Crystal; Symmetry; Case; Method; Theoretical Eg [eV]; observed
cesium hexafluorosilicate; Fm-3m; -; PBE; 6.9; -
gallium antimonide; P4/mmm; at 6 GPa; PBEsol; 0.0; GaSb (zincblende, F-43m) at ambient pressure: band gap = 0.7 eV (300 K)